InHgAt4 (space group I-4, tetragonal)
functional: DFT (PBEsol)
lowest optical phonon at the zone centre (negative if imaginary): -28.90 cm⁻¹

Sc3Sb (space group Pm-3n)
functional: DFT (r2SCAN)
lowest optical phonon at the zone centre (negative if imaginary): 90.79 cm⁻¹

CdNSe2S (space group P-1, triclinic)
functional: DFT (r2SCAN)
remark: doubtful: it includes the strain energy of another functional's geometry
energy of mixing from CdNSe3 and CdNS3 in the R-3 structure: -4.912 meV/atom

tungstenite (WS2) (space group P63/mmc, hexagonal), +1.2% shear strain between [0001] and [11-20]
functional: PBEsol on HSE06 bands + spin-orbit coupling
electron mobility at 300 K (mean over directions): 217.2 cm²/(V s)
hole mobility at 300 K (mean over directions): 896.5 cm²/(V s)

Au2Ba4AsP (space group P2/m, monoclinic)
functional: DFT (r2SCAN)
lowest optical phonon at the zone centre (negative if imaginary): 28.12 cm⁻¹
mean lattice thermal conductivity at 300 K: 1.114 W/(m K)
mean lattice thermal conductivity at 300 K with a single isotope of each element: 1.115 W/(m K)

RuSrO3 (space group I4/mcm, tetragonal), -2% uniaxial strain along [001]
functional: PBEsol+DMFT
largest lasting moment of a d shell in the paramagnet: 1.140 μB
largest instantaneous moment of a d shell: 1.820 μB
mass enhancement of the quasiparticles: 2.418

Cu2RbCs3P2 (space group Pm, monoclinic), -2.4% biaxial strain in the (100) plane
functional: DFT (r2SCAN)
longest distance from Rb to its first shell of neighbours: 4.087 Å

GaAlCuAgTe4 (space group I-4, tetragonal)
functional: PET-OMat-S+D3(BJ) (machine-learned potential)
bulk modulus: 52 GPa

Ga3InO6 (space group Cm, monoclinic)
functional: RPA@r2SCAN
formation energy: -2.06 eV/atom

MgCsN3O6 (space group R3, rhombohedral)
functional: r2SCAN+D4
remark: doubtful
hole mass (harmonic mean over directions): 4.398 m_e

Pt2SeS (space group Fmmm, orthorhombic)
functional: DFT (PBEsol)
highest zone-centre vibration of the computed cell: 400.1 cm⁻¹
energy of mixing from PtS and PtSe in the P42/mmc structure: 23.77 meV/atom

AlNi2Mg (space group P4/mmm, tetragonal), +0.75% uniaxial strain along [110]
functional: DFT (PBEsol)
calculated band gap: 0.00 eV

SnHgSeTe (space group P3m1, trigonal)
functional: hybrid DFT (HSE06)
remark: doubtful: it includes the strain energy of another functional's geometry
formation energy: -0.16 eV/atom

GeTiO4 (space group P21/c, monoclinic)
functional: DFT (PBEsol)
calculated smallest direct gap: 1.484 eV

Zr4N4At3Br (space group Fmm2, orthorhombic)
functional: HSE06+D3(BJ)
electron effective mass: 0.42 m_e

spinel Mg2GeO4
functional: HSE06@PBE
calculated band gap: 5.14 eV
experiment: Mg2GeO4 (spinel, Fd-3m): optical gap 5.1 eV (film, spectroscopic ellipsometry)

MgBiSbF8 (space group Cm)
functional: DFT (LDA)
electron effective mass: 1.63 m_e

La2AsTe (space group R-3m), -0.5% biaxial strain in the (11-20) plane
functional: PET-OMat-S (machine-learned potential)
remark: without LO-TO splitting
highest zone-center phonon: 169 cm-1

Ru2GeAl (space group P4/mmm, tetragonal)
functional: DFT (PBEsol)
elastic constant C13: 145.3 GPa
elastic constant C33: 387.4 GPa
elastic constant C44: 79.18 GPa
Drude plasma energy (mean over directions): 6.600 eV
Drude plasma energy (in the basal plane): 6.756 eV
Drude plasma energy (along c): 6.277 eV

ZnCd3Te4 (space group P3m1, trigonal)
functional: Stillinger-Weber (force field)
bulk modulus: 46 GPa

Cu3Li (space group Pmm2, orthorhombic)
functional: DFT (PBEsol)
remark: without LO-TO splitting
highest zone-center phonon: 435 cm-1

CuYSrS3 (space group Cmcm, orthorhombic)
functional: DFT (PBEsol)
volume: 20.9 Å³/atom

Zn2MgS3 (space group I-4m2, tetragonal), +2.25% shear strain between [001] and [110]
functional: MACE-MPA-0 (machine-learned potential)
energy relative to the unstrained cell: 1.199 meV/atom
shear stress: 0.805 GPa

GaCsPH (space group P3m1, trigonal)
functional: PET-MAD-S 1.6 (machine-learned potential)
volume: 22.9 Å³/atom

In4AlAs2NSb2 (space group Cm)
functional: DFT (LDA)
remark: doubtful: it includes the strain energy of another functional's geometry
energy of mixing from In4AlAs3Sb2 and In4AlN3Sb2 in the Cm structure: 73.93 meV/atom

Ga3Ir2Ti3 (space group P-62m, hexagonal)
functional: HSEsol
calculated band gap: 0.00 eV

KAlSnO4 (space group I-4)
functional: DFT (r2SCAN)
remark: doubtful
hole mass (harmonic mean over directions): 4.571 m_e

AlYO3 (space group P21/m, monoclinic)
functional: DFT (PBEsol)
remark: doubtful
hole mass (harmonic mean over directions): 1.952 m_e

HfCu2MgTe4 (space group I-42m, tetragonal), -1% biaxial strain in the (001) plane
functional: DFT (r2SCAN)
lattice constant a: 6.169 Å
lattice constant c: 12.47 Å
density: 5.880 g/cm³
mean distance to the nearest neighbour: 2.642 Å
shortest distance from Hf to its first shell of neighbours: 2.740 Å
longest distance from Hf to its first shell of neighbours: 2.740 Å

Al2BAs3 (space group I-4m2, tetragonal), -0.75% biaxial strain in the (001) plane
functional: PET-OMAD-S+D3(BJ) (machine-learned potential)
volume: 18.9 Å³/atom

1T-HfSe2 (space group P-3m1, trigonal), +1.5% shear strain between [1-100] and [0001]
functional: PBE0
calculated smallest direct gap: 2.900 eV
experiment: unstrained HfSe2 (1T, P-3m1): smallest direct gap 2.02 eV (reflectivity)

InCuSr2O3Se (space group P4/nmm, tetragonal)
functional: hybrid DFT (HSE06)
remark: without LO-TO splitting
highest zone-center phonon: 624 cm-1